Simulation summary

| Formula | Symmetry | Case | experiment | Functional | Result |
|---|---|---|---|---|---|
| Sc2Ge2Se5 | No. 164 | - | - | rev-vdW-DF2 | density 4.955 g/cm^3; mean nearest-neighbour distance 2.717 Å; cell parameter a 3.913 Å; cell length c 15.93 Å; average distance from the Se site to its first coordination shell 2.772 Å |
| La3ScO6 | No. 38 | - | - | DFT-PBE | density 5.820 g/cm^3; mean nearest-neighbour distance 2.258 Å; cell parameter a 3.906 Å; length of lattice vector b 9.472 Å; cell length c 8.601 Å; mean distance d_avg of the 4 nearest atoms from the Sc site 2.032 Å |
| MgGe3Zn2O6 | No. 156 | - | - | rVV10 | density 4.388 g/cm^3; mean nearest-neighbour distance 2.033 Å; cell parameter a 3.312 Å; cell length c 18.68 Å; mean distance d_avg of the 3 nearest atoms from the Ge site 2.125 Å |
| LiAg2Cd | No. 225 | - | - | DFT-PBEsol | density 8.219 g/cm^3; mean nearest-neighbour distance 2.801 Å; cell parameter a 6.470 Å; mean distance d_avg of the 8 nearest atoms from the Li site 2.801 Å |
| NiO2 | Fd-3m | -1% biaxial strain in the (001) plane | - | DFT-PBE | density 4.782 g/cm^3; mean nearest-neighbour distance 1.881 Å; shortest bond length from O to its first coordination sphere 1.881 Å; d_max from O to its first coordination shell 1.889 Å; strain along the (001) plane normal 1.008 % |
| TaInS2 | P63/mmc | - | - | DFT-PBE | density 6.922 g/cm^3; mean nearest-neighbour distance 2.588 Å; cell parameter a 3.336 Å; cell length c 17.91 Å; mean distance d_avg of the 2 nearest atoms from the In site 2.921 Å |
| InGaScAlSe6 | No. 146 | - | - | DFT-PBEsol | density 5.365 g/cm^3; mean nearest-neighbour distance 2.571 Å; cell parameter a 6.630 Å; cell length c 17.81 Å; mean distance d_avg of the 4 nearest atoms from the Se site 2.651 Å |
| Cs4ZnCl6 | No. 229 | +1.5% uniaxial strain along [001] | - | DFT-PBEsol | density 3.032 g/cm^3; mean nearest-neighbour distance 2.821 Å; shortest bond length from Cs to its first coordination sphere 3.377 Å; d_max from Cs to its first coordination shell 3.410 Å; mean ε_trans -0.417 % |
| RuIrO3 | No. 161 | - | - | DFT-PBE | density 10.33 g/cm^3; mean nearest-neighbour distance 2.058 Å; cell parameter a 5.350 Å; cell length c 13.28 Å; mean distance d_avg of the 6 nearest atoms from the Ir site 2.088 Å |
| PdCuP | No. 189 | - | - | DFT-PBEsol | density 8.425 g/cm^3; mean nearest-neighbour distance 2.370 Å; cell parameter a 6.049 Å; cell length c 3.750 Å; mean distance d_avg of the 12 nearest atoms from the Cu site 2.638 Å |
| CoS2 | No. 205 | spins alternating (001) planes | CoS2 (cattierite, Pa-3): density 4.82 g/cm³ (from X-ray cell) | DFT-PBEsol | density 5.242 g/cm^3; mean nearest-neighbour distance 2.232 Å |
| V3TiS4Se4 | No. 187 | - | - | PBE+D3(BJ) | density 4.864 g/cm^3; mean nearest-neighbour distance 2.423 Å; cell parameter a 3.259 Å; cell length c 23.93 Å; mean distance d_avg of the 6 nearest atoms from the Ti site 2.416 Å |
| GaTe | No. 216 | - | GaTe (monoclinic, C2/m): density 5.44 g/cm³ | rev-vdW-DF2 | density 4.611 g/cm^3; mean nearest-neighbour distance 2.847 Å; cell parameter a 6.575 Å; minimum distance from Ga to any other atom 2.847 Å |
| ordered HfSi0.5Ge0.5 | No. 12 | - | - | DFT-r2SCAN | density 10.52 g/cm^3; mean nearest-neighbour distance 2.695 Å; cell parameter a 4.929 Å; length of lattice vector b 3.888 Å; cell length c 7.541 Å; angle between the a and c axes of the conventional cell 90.21 ° |
| K4SnO4 | No. 215 | - | K4SnO4 (P-1): density 3.12 g/cm³ | DFT-PBEsol | density 3.295 g/cm^3; mean nearest-neighbour distance 2.367 Å; cell parameter a 5.549 Å; average distance from the O site to its first coordination shell 1.991 Å |
| α-AlAsO4 | - | - | density 3.36 g/cm³ (trigonal, 293 K, X-ray density), a = 5.022, c = 11.215 Å (173 K, diffraction) | DFT-PBEsol | density 3.304 g/cm^3; mean nearest-neighbour distance 1.706 Å; cell parameter a 5.050 Å; cell length c 11.33 Å; mean distance d_avg of the 4 nearest atoms from the As site 1.697 Å |
| alpha-cristobalite-like CO2 | - | - | CO2 (solid, Pa-3): density 1.6 g/cm³ | DFT (LDA) | density 3.353 g/cm^3; mean nearest-neighbour distance 1.362 Å; cell parameter a 3.978 Å; cell length c 5.509 Å; mean distance d_avg of the 4 nearest atoms from the C site 1.381 Å |
| InAlAsN | No. 25 | - | - | DFT-PBE | density 5.081 g/cm^3; mean nearest-neighbour distance 2.142 Å; cell parameter a 3.248 Å; length of lattice vector b 4.072 Å; cell length c 5.702 Å; mean distance d_avg of the 4 nearest atoms from the N site 2.085 Å |
| CsAgH2 | No. 166 | - | - | DFT-PBEsol | density 6.139 g/cm^3; mean nearest-neighbour distance 2.406 Å; cell parameter a 3.469 Å; cell length c 18.91 Å; mean distance d_avg of the 6 nearest atoms from the Ag site 2.214 Å |
| SnP | P63/mmc | started as wurtzite | SnP (GeP type, tetragonal, I4mm): density 5.68 g/cm³ (high-pressure phase quenched to ambient, powder X-ray diffraction) | DFT-PBE | density 4.745 g/cm^3; mean nearest-neighbour distance 2.702 Å; cell parameter a 4.680 Å; cell length c 5.525 Å; minimum distance from Sn to any other atom 2.702 Å |
| AuAg | No. 74 | - | - | DFT-PBE | density 14.20 g/cm^3; mean nearest-neighbour distance 2.930 Å; cell parameter a 5.874 Å; length of lattice vector b 8.267 Å; cell length c 5.875 Å |
| Ga2AlSb3 | No. 156 | - | - | DFT (LDA) | density 5.230 g/cm^3; mean nearest-neighbour distance 2.628 Å; cell parameter a 4.302 Å; cell length c 10.53 Å; mean distance d_avg of the 4 nearest atoms from the Sb site 2.634 Å |
| half-Heusler YNiBi | - | - | a = 6.408 Å (powder XRD) | DFT-PBE | density 8.653 g/cm^3; mean nearest-neighbour distance 2.811 Å; cell parameter a 6.493 Å; mean distance d_avg of the 4 nearest atoms from the Y site 2.811 Å |
| VNbC2 | No. 74 | - | - | DFT-PBE | density 6.822 g/cm^3; mean nearest-neighbour distance 2.148 Å; cell parameter a 6.147 Å; length of lattice vector b 8.686 Å; cell length c 6.122 Å |